First-principles data

At the PW91 level, the titanium nitride TiN (fixed ZrN cell) shows a density of states within about 0.2 eV of the Fermi level of 0.589 states/eV per atom and a mean Fermi velocity of 5.425 10⁵ m/s.

At the GGA-PBEsol level, NbFeCo3Cu3 [P-4m2] shows a density of states within about 0.2 eV of the Fermi level of 0.598 states/eV per atom, a spin polarisation near the Fermi level of -64.37 % and a largest spin moment on one atom of 2.817 μB.

According to r²SCAN, the hafnium zirconium niobium nitride Hf2ZrNbN4 [Cmmm] (-1.5% axial strain in the [001] direction) has a density of states within about 0.2 eV of the Fermi level of 0.351 states/eV per atom, an energy relative to the unstrained cell of 3.030 meV/atom and a uniaxial stress, positive in tension of -5.737 GPa.

At the GGA-PBE level, the ruthenium nickel silicide RuNiSi4 [R-3m] shows a density of states within about 0.2 eV of the Fermi level of 0.344 states/eV per atom.

According to PBE+D3(BJ)-ATM+SOC, ordered Hf0.5Ti0.5Si [Pmn21] has a density of states within about 0.2 eV of the Fermi level of 0.278 states/eV per atom.

According to vdW-DF-cx, intermetallic Ni2InSn [Fm-3m] (+2% biaxial strain in (001), no Poisson relaxation) has a density of states within about 0.2 eV of the Fermi level of 0.341 states/eV per atom, a mean Fermi velocity of 7.668 10⁵ m/s, an energy relative to the unstrained cell of 9.793 meV/atom and a mean in-plane stress, positive in tension of 4.946 GPa.

At the GGA-PBEsol level, intermetallic CoFe [Cmmm] (-0.5% axial strain in the [001] direction) (remark: doubtful) shows a density of states within about 0.2 eV of the Fermi level of 0.907 states/eV per atom, a mean Fermi velocity of 3.461 10⁵ m/s, a largest spin moment on one atom of 2.521 μB and an energy relative to the unstrained cell of 0.256 meV/atom. Experimentally, unstrained CoFe (Pm-3m) has an ordered moment of 2.8 μB (for Fe, ordered alloy, approximate, neutron diffraction and magnetization).

According to GGA-PBEsol, PbGa4 [P4/nbm] has a density of states within about 0.2 eV of the Fermi level of 0.450 states/eV per atom.

According to r²SCAN, intermetallic IrCoCu2Al4 [Cmm2] (+2.25% axial strain in the [010] direction) (remark: doubtful) has a density of states within about 0.2 eV of the Fermi level of 0.082 states/eV per atom.

At the GGA-PBEsol level, intermetallic CuSn [P6/mmm] shows a density of states within about 0.2 eV of the Fermi level of 0.397 states/eV per atom.

At the r²SCAN+rVV10 level, CuSbSe2 [R3m] shows a density of states within about 0.2 eV of the Fermi level of 0.425 states/eV per atom and a mean Fermi velocity of 3.737 10⁵ m/s.

At the GGA-PBE level, intermetallic CoAg [P-6m2] shows a density of states within about 0.2 eV of the Fermi level of 1.109 states/eV per atom, a mean Fermi velocity of 3.047 10⁵ m/s, a spin polarisation near the Fermi level of -73.58 % and a largest spin moment on one atom of 1.804 μB.

At the GGA-PBEsol level, intermetallic HfAgGa2 [P4/mmm] (-3% equibiaxial strain in (001)) shows a density of states within about 0.2 eV of the Fermi level of 0.328 states/eV per atom and a mean Fermi velocity of 7.045 10⁵ m/s.

According to r²SCAN, Ti2ZrMoGe4 [C2/m] has a density of states within about 0.2 eV of the Fermi level of 0.524 states/eV per atom.

At the AM05 level, ordered Cu2Sb0.5As0.5 [P4mm] shows a density of states within about 0.2 eV of the Fermi level of 0.307 states/eV per atom.

According to PW91, intermetallic AgAl [P-6m2] (-1.6% equibiaxial strain in (0001)) has a density of states within about 0.2 eV of the Fermi level of 0.260 states/eV per atom, a mean Fermi velocity of 10.20 10⁵ m/s and a mean in-plane stress, positive in tension of -1.974 GPa.

At the GGA-PBE level, the strontium hafnium tantalum oxide Sr2HfTaO6 [P4/mmm] (+4.5% shear, axes [001] and [110]) shows a density of states within about 0.2 eV of the Fermi level of 0.209 states/eV per atom, an energy relative to the unstrained cell of 5.256 meV/atom and a shear stress of 2.727 GPa.

At the GGA-PBEsol level, the lead ruthenium arsenide PbRuAs2 [R3m] (external pressure of 4 GPa) shows a density of states within about 0.2 eV of the Fermi level of 0.752 states/eV per atom and a mean Fermi velocity of 4.098 10⁵ m/s.

According to vdW-DF, the molybdenum niobium selenide MoNbSe4 [Cmmm] has a density of states within about 0.2 eV of the Fermi level of 0.786 states/eV per atom.

At the AM05 level, ordered W3Ga0.5Al0.5 [Pm-3] shows a density of states within about 0.2 eV of the Fermi level of 0.395 states/eV per atom.

At the vdW-DF-cx level, intermetallic MoRu [R-3m] shows a density of states within about 0.2 eV of the Fermi level of 1.032 states/eV per atom, a mean Fermi velocity of 5.554 10⁵ m/s and an energy relative to the P-3m1 structure of 8.25 meV/atom.

According to GGA-PBEsol, niccolite (NiAs) has a density of states within about 0.2 eV of the Fermi level of 0.553 states/eV per atom, a mean Fermi velocity of 5.823 10⁵ m/s and a melting point of 1164 K. When it is measured, the melting point is 1241 K.

At the r²SCAN level, SrFe2ZrO6 [P4/mmm] (at 9 GPa) shows a density of states within about 0.2 eV of the Fermi level of 0.321 states/eV per atom, a spin polarisation near the Fermi level of -83.82 % and a largest spin moment on one atom of 0.928 μB.

At the r²SCAN level, AuGa3 [Amm2] (+4.5% biaxial strain in the (001) plane) shows a density of states within about 0.2 eV of the Fermi level of 0.353 states/eV per atom.